{"compound": "β-silicon nitride (0001)", "system": "thickness t = 5.9 Å", "method": "GGA-PBE", "ionization energy [eV]": 6.15}
{"compound": "Al4PAs2Sb (010)", "space_group": "Cm", "system": "thickness t = 8.1 Å", "method": "GGA-PBEsol", "ionization energy [eV]": 5.32}
{"compound": "HfGeTe4 (110)", "space_group": "Cmc21", "system": "thickness t = 7.7 Å", "method": "GGA-PBE", "ionization energy [eV]": 4.77}
{"compound": "CoAlO3 (0001)", "space_group": "R-3", "system": "thickness t = 8.6 Å", "method": "TPSS", "ionization energy [eV]": 7.05}
{"compound": "CdHgS2 (11-20)", "space_group": "R3m", "system": "thickness t = 8.4 Å", "method": "HSE", "ionization energy [eV]": 6.41}
{"compound": "Hg3S2Te (11-20)", "space_group": "P3m1", "system": "thickness t = 8.5 Å", "method": "LDA", "ionization energy [eV]": 5.39}
{"compound": "Be3ZnS2Te2 (11-20)", "space_group": "R3m", "system": "thickness t = 9.6 Å", "method": "r²SCAN", "ionization energy [eV]": 5.60}
{"compound": "ScBiSb2Te6", "system": "neutral Te vacancy (site 2 of 6) in a sheet, 20-atom cell", "method": "HSE", "remark": "doubtful", "ionization energy [eV]": 5.13}
{"compound": "WSSe", "space_group": "R3m", "system": "nanosheet, 2-layer", "method": "RPBE", "remark": "doubtful", "ionization energy [eV]": 4.22}
{"compound": "Sb2SeTe2", "space_group": "R3m", "system": "nanosheet, 2-layer", "method": "HSE03", "remark": "doubtful", "ionization energy [eV]": 5.03}
{"compound": "calcium magnesium silicide (001)", "space_group": "Pnma", "system": "thickness t = 12.4 Å", "method": "GGA-PBE", "ionization energy [eV]": 2.64}
{"compound": "chromium silicon telluride", "system": "nanosheet", "method": "GGA-PBEsol", "ionization energy [eV]": 4.92}
{"compound": "cadmium selenide", "system": "thin (10-10)-oriented layer, t ≈ 11 Å, outermost Se atoms replaced with S", "method": "BLYP", "ionization energy [eV]": 5.59}
{"compound": "3R-gallium selenide", "system": "nanosheet, 1-layer slab", "method": "HSE06@PBE", "ionization energy [eV]": 6.25, "lab value": "GaSe (P-6m2): ionisation energy 5.4 eV (ultraviolet photoemission in ultrahigh vacuum)"}
{"compound": "Cd2ZnCl6", "space_group": "C2/m", "system": "sheet, 2 layers", "method": "PBE+D3(BJ)", "ionization energy [eV]": 7.90}
{"compound": "In5PAs4 (11-20)", "space_group": "R3m", "system": "thickness t = 4.3 Å", "method": "GGA-PBEsol", "ionization energy [eV]": 5.15}
{"compound": "alpha-lead fluoride (001)", "space_group": "Pnma", "system": "thickness t = 15.3 Å", "method": "r²SCAN", "ionization energy [eV]": 6.55}
{"compound": "lead iodide", "system": "nanosheet", "method": "LDA", "ionization energy [eV]": 6.38}
{"compound": "InAlP2", "system": "thin (11-20)-oriented layer, approx. thickness: 8 Å, orientation: {110} (parent cubic basis)", "method": "r²SCAN", "ionization energy [eV]": 5.79}
{"compound": "KCu3S2 (100)", "space_group": "C2/m", "system": "thickness t = 13.2 Å", "method": "GGA-PBEsol", "ionization energy [eV]": 3.41}
{"compound": "Cs2S3", "space_group": "Cmc21", "system": "(100) surface, 3.9 Å film", "method": "GGA-PBE", "ionization energy [eV]": 4.24}
{"compound": "tin dioxide (0001)", "space_group": "P3221", "system": "thickness t = 8.5 Å", "method": "GGA-PBEsol", "ionization energy [eV]": 7.55, "lab value": "SnO2 (rutile, P42/mnm): ionisation energy 8.5 eV"}
{"compound": "CdHgSeTe (11-20)", "space_group": "R3m", "system": "thickness t = 8.9 Å", "method": "HSE", "ionization energy [eV]": 5.75}
{"compound": "beta-tin nitride (0001)", "system": "thickness t = 3.5 Å", "method": "GGA-PBE", "ionization energy [eV]": 6.06, "lab value": "Sn3N4 (Fd-3m): ionisation energy 5.9 eV (film)"}